{"formula": "PdPtSi₂", "sg": "Fm-3m, cubic", "xc": "RPA@r2SCAN", "remark": "doubtful: it includes the strain energy of another functional's geometry", "formation energy [eV/atom]": -0.2}
{"formula": "AlAs₂B₇Sb₆", "sg": "Pm, monoclinic", "xc": "PET-MAD-S 1.6 (machine-learned potential)", "formation energy [eV/atom]": 0.3}
{"formula": "Co₂FeGa", "sg": "Fm-3m, cubic", "xc": "HSE06", "formation energy [eV/atom]": -0.3, "experiment": "formation enthalpy -103 kJ/mol, or -0.267 eV per atom (give or take 0.027, at 298 K, by direct synthesis calorimetry)"}
{"formula": "S₂TiV", "sg": "P312, trigonal", "xc": "PBEsol", "formation energy [eV/atom]": -1.3}
{"formula": "Hg₃S₂Se", "sg": "P-4m2, tetragonal", "case": "P-4m2 ordered phase, 44% dissimilar pairs", "xc": "PBEsol+D3", "remark": "doubtful: it includes the strain energy of another functional's geometry", "formation energy [eV/atom]": -0.3}
{"formula": "Ca2Zn2GeSn", "sg": "P-6m2", "xc": "r²SCAN", "formation energy [eV/atom]": -0.6}
{"formula": "MnCdS2", "sg": "P-4m2", "xc": "r2SCAN+rVV10", "remark": "not the ground state", "formation energy [eV/atom]": -0.8}
{"formula": "Ir2RhCo4Ni", "sg": "P4/mmm", "xc": "PBEsol", "formation energy [eV/atom]": 0.1}